When CaGa<sub>2</sub>As<sub>2</sub> in R-3m, #166 is calculated with PET-OMAD-S (machine-learned potential), the mean atomic volume is 23 Å³ per atom.
We ran EAM (force field) on Fe<sub>6</sub>CoNi in Amm2, #38 (+1% biaxial strain in the (001) plane) and found that its mean atomic volume is 12 Å³ per atom.
When Hf2ZrSnTe8 in P2/m is calculated with vdW-DF-C09, the mean atomic volume is 30 Å³ per atom.
When vacancy-ordered double perovskite rubidium hexachlorostannate is calculated with MACE-MPA-0 (machine-learned potential), the mean atomic volume is 32 Å³ per atom. In experiments on Rb2SnCl6 (Fm-3m), the volume is 28.94 Å³/atom (diffraction).
When HZO (HfZrO<sub>4</sub>) in R-3m, #166 (at 6 GPa) is calculated with r2SCAN, the mean atomic volume is 11 Å³ per atom.
When NdTaO4 in P2/c (-2% biaxial strain in the (010) plane) is calculated with PBEsol, the mean atomic volume is 13 Å³ per atom. Experimentally, unstrained NdTaO4 (C2/c) has a volume of 13.06 Å³/atom (diffraction).
We ran r2SCAN on Zr<sub>2</sub>TiPtSi<sub>4</sub> in Pm, #6 (-2% biaxial strain in the (001) plane) and found that its mean atomic volume is 17 Å³ per atom.
When CoNiB in Ima2, #46 is calculated with PET-OMat-S (machine-learned potential), the mean atomic volume is 9 Å³ per atom.
We ran LDA on indium(III) antimonide (InSb) in P-6m2, #187 and found that its mean atomic volume is 25 Å³ per atom. Measurements on InSb (F-43m) find a volume of 34.12 Å³/atom (diffraction).
When Al4P3As in Amm2 is calculated with WC, the mean atomic volume is 21 Å³ per atom.
We ran PBEsol on Ga<sub>3</sub>AlN<sub>2</sub>P<sub>2</sub> in Cmm2, #35 and found that its mean atomic volume is 15 Å³ per atom.
We ran PBE+U on FeTiSbO<sub>6</sub> in P4<sub>2</sub>nm, #102 and found that its mean atomic volume is 11 Å³ per atom.